First-principles data

According to SevenNet-l3i5 (machine-learned potential), tetragonal scheelite BiO₄V [I4₁/a, tetragonal] has an average volume per atom of 13.2 Å^3/atom. Experimentally, BiO4V (Pbcn) has a volume of 13.51 Å³/atom (diffraction).
At the PET-OMat-S (machine-learned potential) level, Co₄Rh [C2/m, monoclinic] shows an average volume per atom of 11.7 Å^3/atom.